Simulation summary

| compound | symmetry | case | theory | remark | result | lab value |
|---|---|---|---|---|---|---|
| barium calcium fluoride BaCaF4 | R-3m | - | GGA-PBE | - | calculated VBM–CBM gap 6.2 eV | - |
| indium sulfide InS | - | isolated sheet, +1.5% in-plane uniaxial strain perpendicular to the shortest lattice vector | GGA-PBEsol | - | total energy per atom referenced to zero strain 0.963 meV per atom; in-plane uniaxial stress (+ tensile, − compressive) 0.858 N/m | - |
| Al2NP | R3m | +2% (0001) biaxial strain, out-of-plane dimension fixed | PBE+D3(BJ) | - | avg. NN distance r_NN 2.043 angstrom; shortest bond length from Al to its first coordination sphere 1.907 angstrom; longest Al bond length in the first coordination shell 2.093 angstrom | - |
| ReO3-type O3W | - | +0.5% equibiaxial strain in (001) | PET-OMat-S (machine-learned potential) | - | cell volume per atom 14 Å3/atom | unstrained O3W (P21/c): volume = 13.22 Å³/atom (diffraction) |
| AlI3O9 | P6_3 | at the lattice parameters of FeI3O9 | GGA-PBE | - | avg. NN distance r_NN 1.880 angstrom; avg. NN distance at the Al site (6 neighbors) 1.952 angstrom | - |
| Ba2SrO3 | P-3m1 | - | TPSS | - | CBM effective mass 0.53 m0 | - |
| wurtzite AsIn | P6_3mc | +2% equibiaxial strain in (0001) | GGA-PBEsol | - | cell volume per atom 29 Å3/atom | unstrained AsIn (F-43m): volume = 27.79 Å³/atom (diffraction) |
| Mg3Zn3W2N8 | Pm | - | vdW-DF-cx | - | calculated VBM–CBM gap 3.0 eV | - |
| indium gallium sulfide InGa3S4 | P3m1 | - | PBE+D3 | - | CBM effective mass 0.18 m0 | - |
| europium strontium oxide EuSrO2 | P2/m | uniaxially strained by +3.6% along [001] | GGA-PBE | - | cell volume per atom 17 Å3/atom | - |
| cadmium zinc tungsten oxide CdZnW2O8 | P2 | uniaxially strained by +1.5% along [010] | PET-OMat-S (machine-learned potential) | - | total energy per atom referenced to zero strain 0.849 meV per atom; σ (uniaxial, tension positive) 1.383 GPa | - |
| intermetallic TaRu | P4/mmm | at a pressure of 3 GPa | LAK | - | calculated VBM–CBM gap 0.0 eV | - |
| lead titanium tin oxide Pb3Ti2SnO9 | P4mm | -1.6% equibiaxial strain in (001) | r²SCAN | - | a-axis lattice constant 3.898 angstrom; cell length c 13.15 angstrom; crystallographic density D_x 8.143 g/cm³; avg. NN distance r_NN 2.036 angstrom; shortest bond length from Ti to its first coordination sphere 1.770 angstrom; longest Ti bond length in the first coordination shell 2.475 angstrom | - |
| rock-salt InN | Fm-3m | - | WC | doubtful: it includes the strain energy of another functional's geometry | total energy per atom referenced to the wurtzite (B4) structure 166.8 meV per atom | - |
| hcp Cu | P63/mmc | -1.6% biaxial strain in the (0001) plane | GFN1-xTB (tight binding) | - | total energy per atom referenced to zero strain 2.744 meV per atom; average in-plane normal stress (+ tensile, − compressive) -2.023 GPa | - |
| hexagonal BaCoO3 | - | +2% equibiaxial strain in (0001) | PBE+rVV10L | - | density of states within about 0.2 eV of the Fermi energy 0.475 states/eV per atom; spin polarization near the Fermi level -96.98 %; maximum site-projected spin moment 0.775 μ_B | BaCoO3 (P63/mmc): ordered moment = 0.53 μB (for Co, by neutron diffraction, on a powder) |
| alpha-Hg2MoO4 | - | - | PBE0@PBE | - | calculated VBM–CBM gap 3.3 eV | - |
| alpha-Ti | P63/mmc | - | DFT-LDA | - | cell volume per atom 16 Å3/atom | volume = 17.66 Å³/atom (diffraction) |
| half-Heusler MnPtSn | - | - | PET-OMat-S (machine-learned potential) | - | cell volume per atom 20 Å3/atom | volume = 20.48 Å³/atom (diffraction) |
| GeO4Si | Cmmm | uniaxially strained by +1% along [010] | PET-MAD-S 1.6 (machine-learned potential) | - | cell volume per atom 9 Å3/atom | - |
| gallium aluminum phosphide Ga2AlP3 | Cc | - | GGA-PBEsol | - | directional harmonic mean hole mass ⟨1/m_h*⟩⁻¹ 0.319 m0 | - |
| hematite (Fe2O3) | - | +4.5% (0001) biaxial strain, out-of-plane dimension fixed | rSCAN | doubtful: the run may have ended in a false, metastable or unconverged electronic or spin state | maximum site-projected spin moment 4.031 μ_B | unstrained Fe2O3 (R-3c): ordered moment = 4.6 μB (for Fe) |
| vanadium molybdenum germanide VMoGe4 | P2_1/m | -3% [100] uniaxial strain, lateral dimensions fixed | SevenNet-0 (machine-learned potential) | - | total energy per atom referenced to zero strain 9.641 meV per atom; σ (uniaxial, tension positive) -6.747 GPa | - |
| Nb | Im-3m | - | LDA+SOC | - | density of states within about 0.2 eV of the Fermi energy 1.487 states/eV per atom; Fermi-surface average of v_F 5.692 10⁵ m/s | - |
| Sc2AlN3 | P-3m1 | - | DFT-LDA | - | cell volume per atom 10 Å3/atom | - |
| Ba3SrTe4 | Pm-3m | +2% uniaxial strain along [110] | r²SCAN | without LO-TO splitting | ω_max(Γ) 110 1/cm | - |
| HfTiO4 | I-4m2 | - | rSCAN | - | CBM effective mass 0.87 m0 | - |
| platinum nickel silicide PtNiSi2 | P4mm | - | GGA-PBE | - | calculated VBM–CBM gap 0.0 eV | - |
| intermetallic LiPd4Au2Cd | Pmmm | - | DFT-LDA | - | cell volume per atom 15 Å3/atom | - |
| sodium rhenium sulfide NaReS4 | I4_1/amd | - | SevenNet-0 (machine-learned potential) | doubtful: it relaxed to a cell whose proportions differ from the given one's by over 8% | formation energy from the elements -0.3 eV per atom | - |
| barium oxide BaO2 | Fm-3m | - | GGA-PBEsol | doubtful | cell volume per atom 19 Å3/atom | BaO2 (I4/mmm): volume = 16.33 Å³/atom (diffraction) |
| hexagonal Pd2Ge | P-62m | +3% biaxial strain in the (0001) plane | RPBE | - | density of states within about 0.2 eV of the Fermi energy 0.241 states/eV per atom | - |